## FeAcO6I (P312)
DFT-PBEsol results
maximum local spin moment: 0.000 μB

## NiPb2F6 (P-3m1)
rMGGAC results
maximum local spin moment: 1.782 μB

## TiTaFePt (F-43m), on the lattice of TiTaFeCo
DFT-PBEsol results
maximum local spin moment: 1.306 μB

## SO4 (C2/c)
rVV10+SOC results
maximum local spin moment: 0.438 μB
magnitude of the largest atomic orbital magnetic moment: 0.003 μB

## PtVSe2Te2 (Cm), uud state
DFT (LDA) results
maximum local spin moment: 0.521 μB
density of states within about 0.4 eV of the Fermi energy: 0.613 states/eV per atom
spin polarization near the Fermi level: 12.84 %

## MnNiCa3O6 (R-3c), (11-20) plane strained biaxially by -1.2%
hybrid DFT (HSE06) results
remark: not the ground state
maximum local spin moment: 2.888 μB
median ħω of optical transitions: 9.583 eV
experimental value: unstrained MnNiCa3O6 (R-3c): ordered moment 2.2 μB (for Mn, neutron powder diffraction)

## NiOF3 (C2/m)
hybrid DFT (HSE06) results
maximum local spin moment: 2.134 μB

## V2Pt3S4Se6 (P3m1), +1.5% biaxial strain in the (0001) plane
HSE06+D3(BJ) results
maximum local spin moment: 1.385 μB

## VTiS2Se2 (P-3m1), in the unit cell of HfVS2Se2
hybrid DFT (HSE06) results
maximum local spin moment: 1.427 μB

## NdAs2O4Cl (P4/mmm)
hybrid DFT (HSE06) results
maximum local spin moment: 2.825 μB

## MnMgO3 (Cmcm)
B3LYP results
remark: not the ground state
maximum local spin moment: 2.629 μB
experimental value: MnMgO3 (R-3): ordered moment 2.527 μB (for Mn, 3 K, powder neutron diffraction)

## Rh8Co (I4/mmm), at 4 GPa
DFT (r2SCAN) results
remark: doubtful: two programs disagree under PBEsol
maximum local spin moment: 2.061 μB

## CmO2 (Fm-3m), (111) plane strained biaxially by -1.5%
PBEsol+SOC results
maximum local spin moment: 5.622 μB
magnitude of the largest atomic orbital magnetic moment: 0.683 μB

## CrBrI2 (Ama2)
r²SCAN+rVV10 results
remark: not the ground state
maximum local spin moment: 3.056 μB

## V2OF5 (C2), (001) plane strained biaxially by -3.6%
DFT-PBEsol results
remark: doubtful: differences from other cells or methods may come from unequal k-meshes, smearings or other settings
maximum local spin moment: 1.092 μB

## Cr2OSBr2 (Pmmn), 1 GPa
TM results
maximum local spin moment: 2.977 μB

## FeRuBa2O6 (Fm-3m)
DFT (r2SCAN) results
maximum local spin moment: 4.019 μB

## GaNiLa2O6 (C2/m), FM spin arrangement
vdW-DF2 results
maximum local spin moment: 0.770 μB

## wolframite-type manganese molybdate, (001) plane strained biaxially by -0.75%
DFT (r2SCAN) results
maximum local spin moment: 4.373 μB
E_strain: 0.897 meV/atom
average in-plane normal stress (+ tensile, − compressive): -1.590 GPa

## TaMoTiO6 (P-31c)
vdW-DF2 results
maximum local spin moment: 2.214 μB

## double perovskite strontium nickel tungstate (I4/m), [001] axis strained uniaxially by +2%
HSEsol results
maximum local spin moment: 1.729 μB
experimental value: unstrained Sr2NiWO6 (tetragonal B-site ordered double perovskite, I4/m): ordered moment 1.9 μB (for Ni, 1.5 K, neutron powder diffraction)

## CuZnS2O8 (C2/m)
DFT (r2SCAN) results
maximum local spin moment: 0.744 μB

## NiSr3N2O (P4/mmm), +1.5% biaxial (001) strain at constant perpendicular cell length
hybrid DFT (HSE06) results
maximum local spin moment: 1.224 μB

## Cd7MnSeTe7 (Pmm2)
hybrid DFT (HSE06) results
maximum local spin moment: 4.532 μB